Calculated properties

PET-OMAD-S (machine-learned potential) run on B6N3AsP2 (P31m) finished: volume per atom = 9.0 Å^3/atom
MACE-MPA-0 (machine-learned potential) run on α-Ti2O3 finished: volume per atom = 10.6 Å^3/atom [experiment: volume 10.53 Å³/atom (diffraction)]
PET-OMat-S (machine-learned potential) run on half-Heusler BiPdCe finished: volume per atom = 26.9 Å^3/atom
GGA-PBE run on CsNaH2O2 (Pm) finished: volume per atom = 19.8 Å^3/atom
SevenNet-l3i5 (machine-learned potential) run on Hf3Ge2SiN8 (C2/m) finished: volume per atom = 11.6 Å^3/atom
SevenNet-l3i5 (machine-learned potential) run on TaScO4 (Pc) finished: volume per atom = 11.3 Å^3/atom
GGA-PBE run on Sc2PCl3 (P4/mmm) finished: volume per atom = 22.8 Å^3/atom
LDA run on AlLaO3 (I4/mcm) finished: volume per atom = 10.5 Å^3/atom [experiment: AlLaO3 (Pm-3m): volume 11.11 Å³/atom (diffraction)]
EAM (force field) run on TiMo (Pm-3m) finished: volume per atom = 16.4 Å^3/atom
GGA-PBE run on Tl3AsSeS2 (Cm) finished: volume per atom = 30.2 Å^3/atom
GGA-PBE run on W2VGe2Si4 (Fmmm) finished: volume per atom = 14.0 Å^3/atom
GGA-PBEsol run on SnHfO4 (P21/m) finished: volume per atom = 11.6 Å^3/atom
GGA-PBE run on W2VGe6 (C2/m) finished: volume per atom = 15.3 Å^3/atom
PET-OMAD-S (machine-learned potential) run on ordered In0.5Al0.5GaS3 (Cm) finished: volume per atom = 20.0 Å^3/atom
TPSS run on Al2In3BN6 (P31m) finished: volume per atom = 12.2 Å^3/atom
GGA-PBE run on GeSiN2O (Cc) finished: volume per atom = 13.2 Å^3/atom